Experiment gives KBr (Fm-3m) a band gap of 7.4 eV. We ran HSE06 on rock-salt KBr in Fm-3m and found that its calculated lowest direct band-gap energy E_dir is 5.537 eV and its 50th-percentile optical transition energy is 10.46 eV.
When Nb2O8ScY in I-4 is calculated with LAK (remark: doubtful: it includes the strain energy of another functional's geometry), the YNbO4–ScNbO4 mixing energy (I41/a endmembers as reference) is 13.63 meV atom⁻¹.